Simulation summary

Calculations on ordered In0.75Ga0.25Se [P3m1, #156] with PBE+D3(BJ) yield a ΔH_f of -0.48 eV/atom.
With rigid-ion Morse (force field), we obtain for Ba2SrSn3O9 [P-3m1, #164] a VRH shear modulus G of 91.87 GPa, an isotropic Young's modulus in the Voigt–Reuss–Hill (VRH) scheme of 229.9 GPa, an elastic constant C11 of 278.8 GPa, an elastic constant C12 of 93.21 GPa, an elastic constant C13 of 91.13 GPa and an elastic constant C33 of 279.2 GPa.
With revPBE+D3(BJ), we obtain for sphalerite (zinc sulfide) (+2% axial strain in the [111] direction) a calculated energy band gap of 2.22 eV. In the lab, ZnS (sphalerite, F-43m) shows a band gap of 3.8 eV (p-type).
Calculations on ScInGa2N4 [Pm, #6] with PET-OMat-S (machine-learned potential) yield a volume per atom of 13.5 Å³ per atom.
With DFT (PBEsol), we obtain for PbTeO3 (lead tellurite) [P21/m, #11] a direction-averaged hole mass m_h (harmonic mean) of 1.257 m₀.
Calculations on CaAgCoAs2 [I-4m2] with DFT (PBE) yield a ΔH_f of -0.32 eV/atom.
Calculations on WMoGeSi3 [Amm2] (+3% uniaxial strain along [100], other dimensions held) with DFT (PBE) yield a strain energy per atom of 15.28 meV per atom and a tension-positive uniaxial stress of 11.32 GPa.
Calculations on MgSnO3 (magnesium metastannate) [R3c, #161] (-1% axial strain in the [0001] direction) with rigid-ion Morse (force field) yield a strain energy per atom of 0.796 meV per atom and a tension-positive uniaxial stress of -2.281 GPa.
With DFT-LDA, we obtain for ordered Ga0.5Al0.5N [P3m1, #156] a volume per atom of 10.7 Å³ per atom.
With GW (G0W0 from LDA), we obtain for orthorhombic perovskite barium titanate a calculated energy band gap of 3.76 eV. Measurements on BaTiO3 (tetragonal, P4mm) find a band gap of 3.3 eV.
With SevenNet-0+D3(BJ) (machine-learned potential), we obtain for BiSb3Te6 [R3m, #160] (biaxially strained by +0.5% in the (0001) plane) a volume per atom of 32.0 Å³ per atom.
Calculations on wurtzite InSb [P63mc] (+1.5% uniaxial strain along [1-100], other dimensions held) with r2SCAN meta-GGA (remark: without LO-TO splitting) yield a highest-frequency Γ mode without LO–TO splitting of 172 cm-1. In experiments on unstrained InSb (zinc blende, F-43m), the highest zone-centre phonon is 180 cm⁻¹ (Raman spectroscopy).
Calculations on TiW2TaSi4 [Pmm2, #25] with MS2 (remark: doubtful: it includes the strain energy of another functional's geometry) yield a ΔH_f of -0.11 eV/atom.
With r2SCAN+D3(BJ), we obtain for CsPbI3 (cesium lead iodide) [Pm-3m, #221] (cell parameters taken from CsPbBr3) an electron effective mass m* of 0.10 m₀.
With GW (G0W0 from PBE), we obtain for Ga2AlSb2As [P3m1, #156] a calculated lowest direct band-gap energy E_dir of 0.837 eV.
With DFT (PBEsol), we obtain for Ag3CuNi2Sn2 [Pm, #6] (+1% axial strain in the [001] direction) (remark: doubtful: the average over energy may be far from the value at the Fermi level itself, and can even change the other way) an average DOS within approximately ±0.2 eV of the Fermi level of 0.436 states/eV per atom.